[r²SCAN] Ba2PtCu [R3m]: lattice constant a = 4.499 Å, c-axis lattice parameter = 25.28 Å
[GGA-PBEsol] Au2U [P6/mmm, #191] (remark: not the ground state): lattice constant a = 4.791 Å, c-axis lattice parameter = 2.931 Å, volumetric mass density = 18.01 g cm⁻³, average nearest-neighbour interatomic distance = 2.821 Å, closest atom–atom distance = 2.766 Å; vs measured: a = 4.756, c = 3.11 Å (diffraction)
[r²SCAN] ordered Ge0.4375Si0.5625 [Cm, #8], point defect Al_Si (site 9 of 9), on 1 of 27 sublattice sites: lattice constant a = 12.98 Å, b-axis lattice constant = 3.927 Å, c-axis lattice parameter = 13.58 Å, average bond length at the dopant site (4 nearest neighbors) = 2.444 Å, relative variation of the volume per atom = 0.507 %
[r²SCAN] VNb3Ti4N8 [Cm, #8], point defect Zr_Ti (site 3 of 4), on 1 of 12 sublattice sites: lattice constant a = 10.07 Å, b-axis lattice constant = 3.031 Å, c-axis lattice parameter = 10.66 Å, average bond length at the dopant site (6 nearest neighbors) = 2.195 Å, relative variation of the volume per atom = 1.234 %
[GGA-PBEsol] Sb4STe5, Bi substituting for Te (site 3 of 3) in a sheet, 1 in 10: lattice constant a = 4.161 Å, b-axis lattice constant = 7.208 Å, thickness between the outermost atoms = 7.375 Å, average bond length at the dopant site (6 nearest neighbors) = 3.069 Å, relative change in area per atom = -0.189 %
[r²SCAN] Sr2PtNi3Ge4 [C222], Zn substituting for Ni (4-fold site), 1 in 9: lattice constant a = 5.966 Å, b-axis lattice constant = 6.002 Å, c-axis lattice parameter = 10.01 Å, average bond length at the dopant site (4 nearest neighbors) = 2.606 Å, relative variation of the volume per atom = 1.039 %
[GGA-PBEsol] L12 FeNi3: lattice constant a = 3.488 Å; vs measured: a = 3.555 Å (L1_2)
[r²SCAN] orthorhombic PtSi [Pnma], Li substituting for Pt, 1 in 16: lattice constant a = 5.578 Å, b-axis lattice constant = 3.579 Å, c-axis lattice parameter = 5.999 Å, average bond length at the dopant site (10 nearest neighbors) = 2.625 Å, relative variation of the volume per atom = -0.686 %
[HSE] monoclinic InVO4 [C2/m], Sb substituting for In (site 1 of 2), 1 in 4: lattice constant a = 10.24 Å, b-axis lattice constant = 9.709 Å, c-axis lattice parameter = 7.051 Å, average bond length at the dopant site (6 nearest neighbors) = 2.317 Å, relative variation of the volume per atom = 3.150 %
[r²SCAN] Ti2C [Fd-3m], Ge substituting for Ti, 1 in 32: lattice constant a = 8.605 Å, average bond length at the dopant site (3 nearest neighbors) = 2.168 Å, relative variation of the volume per atom = -0.514 %
[HSE] monoclinic NbAlO4, point defect Au_Nb, on 1 of 6 sublattice sites: lattice constant a = 12.11 Å, b-axis lattice constant = 3.778 Å, c-axis lattice parameter = 6.417 Å, average bond length at the dopant site (6 nearest neighbors) = 1.980 Å, relative variation of the volume per atom = -0.012 %
[r²SCAN] AlMn3Cr2 [P4/mmm, #123], point defect Cu_Cr, on 1 of 8 sublattice sites (remark: doubtful): lattice constant a = 3.071 Å, c-axis lattice parameter = 8.997 Å, relative variation of the volume per atom = 26.05 %
[r²SCAN] YLuTa2O8 [C2], Ir substituting for Ta (site 1 of 2), 1 in 4: lattice constant a = 6.893 Å, b-axis lattice constant = 10.89 Å, c-axis lattice parameter = 5.040 Å, average bond length at the dopant site (4 nearest neighbors) = 1.933 Å, relative variation of the volume per atom = -0.067 %
[r²SCAN] In3Al2AsSb4 [I-4m2], Se substituting for As, 1 in 5: lattice constant a = 4.474 Å, c-axis lattice parameter = 31.46 Å, average bond length at the dopant site (4 nearest neighbors) = 2.682 Å, relative variation of the volume per atom = 0.736 %
[r²SCAN] InSbTe2 [R-3m, #166]: lattice constant a = 4.472 Å, c-axis lattice parameter = 22.23 Å
[r²SCAN] Al3NiRhIr [P3m1, #156], point defect Si_Al (next to 3 Ir, 2 Ni and 3 Rh), on 1 of 18 sublattice sites: lattice constant a = 4.174 Å, c-axis lattice parameter = 5.125 Å, average bond length at the dopant site (8 nearest neighbors) = 2.505 Å, relative variation of the volume per atom = -0.283 %
[r²SCAN] NiAs-type TiSe [P63/mmc, #194], point defect Ru_Ti, on 1 of 18 sublattice sites: lattice constant a = 3.482 Å, c-axis lattice parameter = 6.594 Å, average bond length at the dopant site (6 nearest neighbors) = 2.561 Å, relative variation of the volume per atom = 0.922 %
[r²SCAN] HgPd5As [P4/mmm, #123], point defect Co_Pd (12-fold site), on 1 of 20 sublattice sites: lattice constant a = 4.026 Å, c-axis lattice parameter = 7.015 Å, average bond length at the dopant site (12 nearest neighbors) = 2.839 Å, relative variation of the volume per atom = -0.382 %
[GGA-PBEsol] HgPb5Te6 [C2/m, #12]: lattice constant a = 7.802 Å, b-axis lattice constant = 13.51 Å, c-axis lattice parameter = 7.830 Å
[r²SCAN] TiSi2-type Al2Ru, point defect Cu_Ru, on 1 of 8 sublattice sites: lattice constant a = 4.706 Å, b-axis lattice constant = 7.993 Å, c-axis lattice parameter = 8.820 Å, average bond length at the dopant site (10 nearest neighbors) = 2.654 Å, relative variation of the volume per atom = 0.580 %
[r²SCAN] PtSi2 [Pnnm, #58]: lattice constant a = 5.622 Å, b-axis lattice constant = 6.044 Å, c-axis lattice parameter = 2.823 Å, volumetric mass density = 8.699 g cm⁻³, average nearest-neighbour interatomic distance = 2.391 Å, closest atom–atom distance = 2.357 Å
[HSE] palmierite-type Nb2Ba3O8, point defect S_O (5-fold site), 3.12% S substitution: lattice constant a = 6.207 Å, c-axis lattice parameter = 21.15 Å, mean shortest interatomic distance from the doping site = 2.301 Å, relative variation of the volume per atom = 2.283 %
[r²SCAN] GaAl2Ni9 [P4/mmm, #123]: lattice constant a = 3.530 Å, c-axis lattice parameter = 10.59 Å, volumetric mass density = 8.202 g cm⁻³, average nearest-neighbour interatomic distance = 2.493 Å, mean separation ⟨d⟩ between gallium and its 12 closest neighbors = 2.500 Å
[r²SCAN] WHfSi [Pnma, #62], point defect Re_W, on 1 of 8 sublattice sites: lattice constant a = 6.908 Å, b-axis lattice constant = 3.494 Å, c-axis lattice parameter = 8.131 Å, average bond length at the dopant site (6 nearest neighbors) = 2.619 Å, relative variation of the volume per atom = -0.493 %